Within r2SCAN meta-GGA, Co2IrPd2 in I4/mmm is found to have a magnetic moment of 1.2 μB/atom.

Within r2SCAN meta-GGA, TlSbSe2 in P2_1/m is found to have a magnetic moment of 0.0 μB/atom.

antiperovskite Co3SnC in Pm-3m was studied in DFT (PBEsol), where its magnetic moment equals 0.3 μB/atom.

Within HSEsol, KSn2Cl5 in P2_1/c is found to have a magnetic moment of 0.0 μB/atom.

Zr3N3SCl in R-3m was studied in r2SCAN+rVV10, where its magnetic moment equals 0.0 μB/atom.

Within HSE06 hybrid DFT, elpasolite Cs2NaLaCl6 in Fm-3m is found to have a magnetic moment of 0.0 μB/atom.

Within r2SCAN meta-GGA, beta-AgVO3 in C2/m is found to have a magnetic moment of 0.0 μB/atom.

Within HSE06 hybrid DFT, Lu2O2(SeO4) in C2/c is found to have a magnetic moment of 0.0 μB/atom.

MgBrCl in P2/m was studied in HSE06+D3, where its magnetic moment equals 0.0 μB/atom.

Na2CoF6 in P2_1/c was studied in r2SCAN+U (remark: the magnetic order is undecided), where its magnetic moment equals 0.1 μB/atom.

Ag3BiS3 in R3m was studied in r2SCAN+D4, where its magnetic moment equals 0.0 μB/atom.

Within r2SCAN meta-GGA, Pb3Fe2F10 in Immm is found to have a magnetic moment of 0.0 μB/atom.

Li2US3 in C2/m was studied in r2SCAN meta-GGA (remark: the magnetic order is undecided), where its magnetic moment equals 0.3 μB/atom.

Within HSE06 hybrid DFT, beta-Li3Sb is found to have a magnetic moment of 0.0 μB/atom.

Within r2SCAN meta-GGA, EuB6 in Pm-3m is found to have a magnetic moment of 1.0 μB/atom. Experimentally, EuB6 (Pm-3m) has a net moment of 1 μB/atom.

Ti2Ta3C4S in P-3m1 was studied in r2SCAN+rVV10, where its magnetic moment equals 0.0 μB/atom.

Within r2SCAN meta-GGA, Ta3Ge in I-4 is found to have a magnetic moment of 0.0 μB/atom.

Within DFT (PBE), α-BaCu2Se2 is found to have a magnetic moment of 0.0 μB/atom.

Cs2PdTeO5 in C2/m was studied in r2SCAN meta-GGA, where its magnetic moment equals 0.0 μB/atom.

LiBaSF in R-3m was studied in HSE06 hybrid DFT, where its magnetic moment equals 0.0 μB/atom.

V3O7 in P6_3/m was studied in r2SCAN meta-GGA, where its magnetic moment equals 0.1 μB/atom.

Li9Ge2B in P6/mmm was studied in r2SCAN meta-GGA, where its magnetic moment equals 0.0 μB/atom.

Within r2SCAN+D4, La2CI2 in R-3m is found to have a magnetic moment of 0.0 μB/atom.

SrMnRuP2 in P4/mmm was studied in r2SCAN meta-GGA, where its magnetic moment equals 0.0 μB/atom.